With DFT (PBE), we obtain for TiSi [Cmmm] (uniaxial strain ε = +1.5% along [001]) a cell volume per atom of 14.6 Å3/atom.
Calculations on TaN [P6₃mc] with PET-OMat-S (machine-learned potential) yield a cell volume per atom of 13.2 Å3/atom. In the lab, TaN (P6/mmm) shows a volume of 11.31 Å³/atom (diffraction).
Calculations on Ni₄FePt₃ [I4/mmm] with DFT (r2SCAN) yield a cell volume per atom of 12.7 Å3/atom.
With DFT (PBE), we obtain for orthorhombic Ba₂In₂O₅ (uniaxial strain ε = +0.5% along [001]) a cell volume per atom of 17.6 Å3/atom. When unstrained Ba2In2O5 (Ima2) is measured, the volume is 16.97 Å³/atom (diffraction).
With GFN1-xTB (tight binding), we obtain for WSSe [Cm] a cell volume per atom of 17.9 Å3/atom.
Calculations on Mg2SnSiO6 [R3] with PBE+U yield a cell volume per atom of 10.3 Å3/atom.
With PET-OMAD-S (machine-learned potential), we obtain for ZnSiN₂ [P3m1] (pressure: 10 GPa) a cell volume per atom of 10.0 Å3/atom.
Calculations on Ir₂PtPdSi₄ [Pm] with DFT (PBEsol) yield a cell volume per atom of 14.5 Å3/atom.
With DFT (PBEsol), we obtain for PbTe [P6₃/mmc] a cell volume per atom of 41.5 Å3/atom. As measured, PbTe (Fm-3m) has a volume of 33.90 Å³/atom (diffraction).
Calculations on Ge₃Si₃N₈ [R3̄m] with DFT (PBE) yield a cell volume per atom of 9.3 Å3/atom.
Calculations on InGaO₃ [R32] (biaxial ε∥ = -2.25%, (0001) plane) with PET-OMat-S (machine-learned potential) yield a cell volume per atom of 11.4 Å3/atom. As measured, unstrained InGaO3 (P63/mmc) has a volume of 11.42 Å³/atom (diffraction).
Calculations on alpha-cristobalite GeO2 [P41212] with LAK (remark: doubtful: the cell may not be fully relaxed) yield a cell volume per atom of 14.8 Å3/atom. Experiment gives GeO2 (P42/mnm) a volume of 9.21 Å³/atom (diffraction).